First-principles data

When rhombohedral GeSe [R3m] (no spin) is calculated with r2SCAN+rVV10, the volume is 22.9 Å³/atom. Experimentally, GeSe (Pnma) has a volume of 22.57 Å³/atom (diffraction). We ran DFT-r2SCAN on CMoV [P31m] and found that its volume is 11.6 Å³/atom. We ran r2SCAN+U on Cr(BF4)F2 [P21/m] and found that its volume is 13.5 Å³/atom. When Ba2La2NiAs4 [Pm] is calculated with DFT-r2SCAN, the volume is 30.2 Å³/atom. When Al2FeGe [P4/nmm] (spin polarisation off) is calculated with DFT-r2SCAN, the volume is 14.2 Å³/atom. We ran r2SCAN+rVV10 on GeTa2Te6 [C2/m] and found that its volume is 27.5 Å³/atom. When takedaite (B2Ca3O6) is calculated with PBE0, the volume is 11.6 Å³/atom. As measured, B2Ca3O6 (R-3c) has a volume of 11.59 Å³/atom (diffraction). We ran DFT-r2SCAN on BaI6Ru [P-1] and found that its volume is 44.7 Å³/atom.